Calculated properties

PBEsol gives MgSO<sub>4</sub> in Cmcm, orthorhombic a mean atomic volume of 11.1 Å³/atom. As measured, it has a volume of 11.03 Å³/atom (300 K, diffraction).